With HSE06, we obtain for Vac_Sc^0 in Sc3Ru2IrAl3 (P-62m, no. 189) (27-atom cell) a density of states N(E) averaged over approximately EF ± 0.4 eV of 0.463 states/eV per atom.
Calculations on Te_S (site 2 of 3) in V2Pt2S3Se5 (Cm, no. 8) (1 in 6) with HSE06+D3(BJ) (remark: doubtful: it includes the strain energy of another functional's geometry) yield an energy of substitution of 0.88 eV.
Calculations on Mg4Pt2Ag5Pd (Cm, no. 8) with PBEsol yield a calculated energy gap of 0.00 eV.
Calculations on Zr_V in copper(II) orthovanadate (Cu3V2O8) (P-1, no. 2) (1 in 4) with PBEsol (remark: doubtful: two programs disagree under PBEsol) yield a spin polarization ratio near the Fermi energy of -14.45 % and a net spin magnetic moment per cell of 3.045 μB.
With r2SCAN+D3(BJ)-ATM, we obtain for the (1 0 0) Ca4Zn3In surface (I4/mmm, no. 139) (7.8 Å film) a density of states N(E) averaged over approximately EF ± 0.2 eV of 0.795 states/eV per atom.
Calculations on Cu_Ni (site 2 of 3) in MgHf2Ni9 (C2/m, no. 12) (1 in 27) with PBEsol yield an energy of substitution of -0.05 eV.
Calculations on Pb2SnS3 (Immm, no. 71) with PET-OMAD-S (machine-learned potential) yield a volume per atom of 25.0 A^3/atom.
Calculations on AlTaNbW5 (Pm, no. 6) with MACE-MPA-0 (machine-learned potential) yield a volume per atom of 16.3 A^3/atom.
Calculations on the (101) surface of Ga6Sn (P4/nbm) (11.8 Å film) with PBEsol yield a workfunction of 4.22 eV.
With LDA, we obtain for Bi3Se4 (R-3m, no. 166) a volume per atom of 27.4 A^3/atom. As measured, it has a volume of 29.67 Å³/atom (diffraction).
Calculations on Nb6ON5 (I4/mmm, no. 139) with MACE-MPA-0 (machine-learned potential) yield an isotropic shear modulus μ (Hill approximation) of 114.0 GPa, an E_VRH of 293.5 GPa, a highest zone-center phonon frequency of the computed cell of 664.3 cm-1, a Poisson's ratio (Hill) of 0.287, a vL (polycrystal) of 7.494 km s⁻¹ and a transverse sound velocity vt of the polycrystalline aggregate of 4.093 km s⁻¹.
Calculations on the (0 1 0) Zr2CoS4 surface (Cm, no. 8) (7.2 Å film) with HSE06 (remark: doubtful: it includes the strain energy of another functional's geometry) yield a specific surface energy of 0.68 J/m².